Computed values

MoCl3 in P6_3/mcm, hexagonal
functional: r2SCANh
volume: 27 Å³ per atom
lab value: MoCl3 (C2/c): volume 22.32 Å³/atom (diffraction)

Na2MgRuH6 in Fm-3m, cubic
functional: r2SCAN
volume: 10 Å³ per atom

Mn3BeAlSi4 in Fdd2, orthorhombic
functional: PBE
volume: 11 Å³ per atom

CsLuHf2O6 in P-1, triclinic
functional: r2SCAN+rVV10
volume: 17 Å³ per atom

CuMn2S3 in Cc, monoclinic
functional: r2SCAN
volume: 20 Å³ per atom

Lu2O2Se in P-3m1
functional: r2SCAN+rVV10
volume: 16 Å³ per atom

TiRuOsGe in P4/nmm, tetragonal
functional: PBE
volume: 14 Å³ per atom

Fr2CuIr(CN)6 in Fm-3m, cubic
functional: r2SCAN+rVV10
volume: 19 Å³ per atom

ordered Hg0.5Cd0.5O in C2/m, monoclinic
functional: HSE06+D3
volume: 15 Å³ per atom
lab value: volume 15.04 Å³/atom (diffraction)

TlBO2 in R3
functional: r2SCAN
volume: 17 Å³ per atom
lab value: TlBO2 (P41): volume 15.91 Å³/atom (diffraction)

Cu2Ni6O7(OH)2 in C2/m, monoclinic
functional: r2SCAN+rVV10
volume: 9 Å³ per atom

KNaSe in Pnma
functional: r2SCAN
volume: 28 Å³ per atom
lab value: volume 28.00 Å³/atom (diffraction)

TiNbZn6 in Fm-3m, cubic
functional: r2SCAN
volume: 15 Å³ per atom

TiVF6 in R-3
functional: r2SCAN+rVV10
volume: 13 Å³ per atom

SrPt2GeSi in I4mm, tetragonal
functional: r2SCAN
volume: 19 Å³ per atom

SrLuO2Br in Cmcm, orthorhombic
functional: PBE
volume: 22 Å³ per atom